DFT results

* yttrium ruthenium silicide (YRu2Si2) (No. 139): r²SCAN RMS Fermi velocity v_F,rms 5.87 10⁵ m/s, a-axis plasma frequency 4.25 eV, b-axis plasma frequency 4.25 eV, plasma frequency ω_p along c 5.55 eV
* titanium copper silicide (TiCuSi) (No. 129): LDA ρ 5.88 g/cm³, signed distance to the hull of all other phases (positive above) 15 meV atom⁻¹, Fermi-level density of states 0.44 per eV per atom
* ordered Ta1.5Nb0.5Ni (No. 65): r²SCAN net spin moment 0.00 Bohr magnetons per atom
* monazite-type TbPO4: r2SCAN+rVV10 cell volume per atom 11.3 Å³ per atom [observed: TbPO4 (I41/amd): volume 12.18 Å³/atom (diffraction)]